Computed values

Formula & Space group & Theory & Result & expt. \\
\hline
Al2VO4 & P4122 & r2SCAN+U & computed least direct gap 2.39 eV & - \\
InGaN$_{2}$ & P$\bar{4}$m2, tetragonal & HSEsol & computed least direct gap 1.24 eV; computed band gap with spin-orbit coupling 1.23 eV; density 6.79 g/cm³; energy above competing phases 58 meV/atom & In0.5Ga0.5N (alloy, wurtzite, P63mc): band gap 1.75 eV (film, 295 K, optical absorption) \\
Rb$_{2}$CuAs & Cmcm, orthorhombic & HSE06 & computed least direct gap 1.80 eV & - \\
AgPbAuO$_{2}$ & C2/c, monoclinic & r2SCAN & computed least direct gap 1.36 eV & - \\